According to DFT (PBEsol), Cd2SiGeAs4 (I-4) has a ρ of 5.341 g/cm³, an avg. NN distance r_NN of 2.441 Å, a lattice parameter along the a axis of 5.908 Å, a c-axis lattice parameter of 11.14 Å, an avg. distance from Si to its 4 NNs of 2.366 Å and an avg. distance from Ge to its 4 NNs of 2.447 Å.

In the lab, GeSe (Pnma) shows an electron affinity of 4.27 eV (ionisation energy less the band gap). At the HSE06@PBE level, a two-dimensional crystal of α-GeSe (2 ML) shows an electron affinity (EA) of 3.30 eV.

According to DFT (PBEsol), the (10-10) surface of CdMnTe2 (P-3m1) (14.7 Å film) (remark: not the ground state; doubtful: it includes the strain energy of another functional's geometry) has a surface energy σ of 0.48 J/m².

At the DFT-LDA level, the (001) surface of FeB-type TiSi (Pnma) (14.9 Å film) shows a workfunction of 4.29 eV.

At the DFT (PBE) level, Te substituting for Cl in monoclinic KO3Cl (P21/m) (1 in 8) (remark: doubtful: it includes the strain energy of another functional's geometry) shows a substitution energy of -0.65 eV.

As measured, Be (hcp, P63/mmc) has a mean surface energy of 1 J/m². At the DFT (PBE) level, the (11-20) surface of Be (P63/mmc) (10.2 Å film) shows a surface energy σ of 2.08 J/m².

According to r2SCAN meta-GGA, substitutional Si on the Al site in AlTi (P-6m2) (on 1 of 18 sublattice sites) has a substitution energy of -0.41 eV.

According to PET-OMat-S (machine-learned potential), a neutral Zn vacancy (site 2 of 3) in CdZn3Te4 (P3m1) (32-atom cell, from the pure elements) has an energy of formation of 2.00 eV.

According to r2SCAN meta-GGA, a neutral vanadium monovacancy in V2MgO6 (C2/m) (27-atom simulation cell) has a mean radial shift ⟨Δr⟩ of the defect's first neighbours (negative if inward) of -0.072 Å and a maximum atomic displacement in the host lattice of 0.846 Å.

At the r2SCAN meta-GGA level, a neutral Si monovacancy (10-fold site) in NbTiSi4 (F222) (36-atom simulation cell) shows a density of states within about 0.4 eV of the Fermi energy of 0.331 states/eV per atom.

Measurements on Co2FeSi (Fm-3m) find an ordered moment of 2.6 μB (L2_1 full Heusler, for Fe, 300 K, XMCD at L2). According to DFT (PBEsol), Co2FeSi (Fm-3m) has an average Fermi velocity of 2.670 10⁵ m/s and a maximum site-projected spin moment of 2.667 μ_B.

According to SevenNet-0+D3(BJ) (machine-learned potential), ordered In0.6Ga0.4Sb (C2) has a θ_D from elastic constants of 155.2 K.

At the DFT (PBEsol) level, ordered HgSe0.75S0.25 (P-43m) shows a ρ of 7.910 g/cm³, an avg. NN distance r_NN of 2.600 Å, a lattice parameter along the a axis of 6.081 Å, an avg. distance from S to its 4 NNs of 2.567 Å and an avg. distance from Se to its 4 NNs of 2.656 Å.

At the DFT (PBEsol) level, the (11-20) surface of ZnSnCTe (R3m) (5.7 Å film) shows a workfunction of 4.54 eV.

At the DFT (PBEsol) level, AlCuTa2(110) surface (Pmmm) (slab thickness = 6.9 Å) shows a density of states within about 0.2 eV of the Fermi energy of 0.895 states/eV per atom.

At the vdW-DF-cx level, Nb2TaC3(001) surface (Immm) (slab thickness = 14.3 Å) shows a calculated band gap of 0.00 eV.

At the r2SCAN meta-GGA level, substitutional Au on the Cu site in CuAl2 (P-3m1) (+2% (0001) biaxial strain ({111} of the parent cubic lattice), 1 out of 9 replaced) shows a density of states within about 0.4 eV of the Fermi energy of 0.272 states/eV per atom.

According to DFT (PBE), CsCl-type FeCo(110) surface (slab thickness = 6.0 Å) has a density of states within about 0.2 eV of the Fermi energy of 0.752 states/eV per atom, a spin polarization around the Fermi energy of -58.74 % and a maximum site-projected spin moment of 2.872 μ_B.

At the DFT (PBEsol) level, AgLi3 (Fm-3m) shows a density of states within about 0.4 eV of the Fermi energy of 0.374 states/eV per atom, a shear modulus (VRH average) of 8.23 GPa, an E_VRH of 22.52 GPa, a largest normal-mode wavenumber at the simulation cell's Brillouin-zone center of 362.7 cm-1 and a Hill-averaged Poisson ratio of 0.368.

At the DFT (PBE) level, Ge5Si (P63mc) shows a lattice parameter along the a axis of 4.027 Å and a c-axis lattice parameter of 19.92 Å.

At the DFT (PBE) level, PtTe (R-3m) shows a density of states within about 0.4 eV of the Fermi energy of 0.450 states/eV per atom.

At the r2SCAN meta-GGA level, IrGe(001) surface (Pnma) (slab thickness = 12.5 Å) (remark: doubtful: the average over energy may be far from the value at the Fermi level itself, and can even change the other way) shows a density of states within about 0.2 eV of the Fermi energy of 0.375 states/eV per atom.

According to PBE+D3, Zn2CdMgSi2O8 (C2/m) has a directional harmonic mean hole mass ⟨1/m_h*⟩⁻¹ of 1.127 m_e and a mixing energy relative to MgZnSiO4 and CdZnSiO4 in the Imma structure of 15.65 meV atom⁻¹.

When Ga2O3 (C2/m) is measured, the electron affinity is 4 eV (approximate). According to DFT (PBE), alpha-Ga2O3(0001) surface (R-3c) (slab thickness = 4.5 Å) has an electron affinity (EA) of 3.96 eV.

According to TPSS, a sheet of AuTlI4 (P21/c) (1 layer) has an electron affinity (EA) of 5.20 eV.

According to DFT (PBEsol), TaWN2 (Imm2) has a density of states within about 0.4 eV of the Fermi energy of 0.354 states/eV per atom.

According to DFT (PBEsol), Sn3CdZn2O6 (Cm) has a directional harmonic mean hole mass ⟨1/m_h*⟩⁻¹ of 0.345 m_e and a mixing energy relative to CdSnO2 and ZnSnO2 in the Cm structure of 9.607 meV atom⁻¹.

According to DFT (PBEsol), substitutional Ge on the Sb site in AlIn2P2Sb (Imm2) (on 1 of 5 sublattice sites) has a lattice parameter along the a axis of 4.084 Å, a lattice parameter b of 4.225 Å, a c-axis lattice parameter of 18.10 Å, an average distance from the dopant site to its 4 nearest neighbors of 2.531 Å and a ΔV/V (per-atom volumes) of -1.523 %.

According to rev-vdW-DF2, a neutral W monovacancy (site 3 of 3) in W3NbSe8 (Pmm2) (24-atom simulation cell) has a density of states within about 0.4 eV of the Fermi energy of 0.295 states/eV per atom.

At the HSE06@PBE level, Be2Cd3S5 (Cm) shows a calculated widest band gap in the vicinity of the Fermi level of 2.540 eV and a calculated energy gap between occupied and unoccupied states of 2.540 eV.

At the DFT (PBEsol) level, neutral antisite Al on the Sc sublattice (site 2 of 2) in AlIn2Sc2N5 (R3m) (40-atom simulation cell) shows a calculated widest band gap in the vicinity of the Fermi level of 1.492 eV and a calculated energy gap between occupied and unoccupied states of 1.492 eV.

At the DFT (PBEsol) level, Al3Zn2 (C2/m) shows a lattice parameter along the a axis of 9.285 Å, a lattice parameter b of 2.804 Å, a c-axis lattice parameter of 6.899 Å, a ρ of 4.526 g/cm³, an avg. NN distance r_NN of 2.777 Å and an interaxial angle β in the conventional cell of 120.1 °.